Calculations on vanadium pentoxide (V₂O₅) in P4₂/m with r²SCAN+D4 yield a calculated electronic band gap of 2.46 eV. In experiments on V2O5 (Pmmn), the band gap is 2.2 eV.
With r²SCAN+U, we obtain for bismuth nickelate (BiNiO₃) in R3c a compression modulus of 119 GPa.
With r²SCAN+rVV10, we obtain for Nd₅Zn₄I in P4/mmm (remark: 4f moments left out; the magnetic order is undecided) a magnetic moment of 0.14 Bohr magnetons per atom.
Calculations on ordered ZrGe₀.₁₂₅Si₀.₈₇₅ in P2₁/m with DFT-r2SCAN yield a N(E_F) of 0.20 per eV per atom.
Calculations on Ba₃NSe in Cmcm with DFT-r2SCAN yield a magnetic moment of 0.00 Bohr magnetons per atom.
With DFT-r2SCAN, we obtain for the (0001) HT-lithium cobalt oxide surface (treated as non-magnetic) an IP of 2.37 eV.
With DFT-PBEsol, we obtain for pyrite-type rhodium ditelluride (compare: structure) a band gap calculated with the PBEsol functional of 0.00 eV. When it is measured, the band gap is 0 eV (pyrite type, a metal, no gap).
Calculations on Sc7Co12Ni5 in P-43m with DFT-r2SCAN yield a mass per unit volume of 6.82 g/cm^3, a ΔE vs. competing phases of 36 meV per atom, an E_coh of 4.79 eV per atom and a N(E_F) of 0.73 per eV per atom.
With DFT-r2SCAN, we obtain for Tm2Te2Se in R-3m a mass per unit volume of 7.00 g/cm^3 and a ΔE vs. competing phases of 105 meV per atom.
Calculations on Rb2ZnSnO4 in Pca21 with DFT-r2SCAN yield an E_form of -1.69 eV per atom.
With r²SCAN+rVV10, we obtain for the (010) RuIrTe₄ surface in P2₁/c a specific surface energy of 0.90 J/m².
With r²SCAN+rVV10, we obtain for ordered CaTe₀.₅S₀.₅ in R-3m a compression modulus of 51 GPa.
Calculations on CHS3 in P21 with G0W0 from r²SCAN yield a calculated E_g (G0W0) of 3.01 eV.
With HSE06+D3, we obtain for Ba₃Ge(PF₆)₈ in C2 a calculated min. direct gap of 7.63 eV, a mass per unit volume of 3.08 g/cm^3 and a ΔE vs. competing phases of 29 meV per atom.
Calculations on BeAl₁₅Hf₇O₃₆(AsO₄) in P1 with r²SCAN0 yield a mass per unit volume of 5.68 g/cm^3 and a ΔE vs. competing phases of 121 meV per atom.
With r²SCAN+rVV10, we obtain for potassium oxalate (K₂C₂O₄) in Pbam a mass per unit volume of 2.50 g/cm^3, a ΔE vs. competing phases of 32 meV per atom and an E_coh of 5.30 eV per atom.
Calculations on Ca₄Nb₂O₉ in P2₁/c (ion: Mn2+) with a hybrid's calculation of manganese's light (HSE06 ΔSCF on r²SCAN+U's structure, scaled to measurement) yield an E_em(Mn²⁺) of 1.68 eV.
Calculations on the (311) Ba₂GaNbO₆ surface in Fm-3m with DFT-r2SCAN yield an IP of 5.06 eV.
With DFT-r2SCAN, we obtain for the (10-14) Zn₃Ga₂₄N₂₇H₂ surface in R3m a specific surface energy of 1.74 J/m².
Calculations on Y₂Mo₃N₆ in P6₃/mcm with DFT-r2SCAN yield a magnetic moment of 0.00 Bohr magnetons per atom.
Calculations on NbPtAl in F-43m with DFT-r2SCAN yield a compression modulus of 178 GPa.
With DFT-HSE06, we obtain for Ag3TaTe4 in P-43m a calculated min. direct gap of 2.28 eV and a calculated band gap in the presence of spin-orbit coupling of 1.75 eV.
Calculations on a neutral Te vacancy in LiThBiTe in P-3m1 (Te-rich) with r²SCAN+D4 yield an energy of formation of 4.18 eV.
Calculations on ScAlTe in P4/nmm with DFT-r2SCAN yield a magnetic moment of 0.24 Bohr magnetons per atom.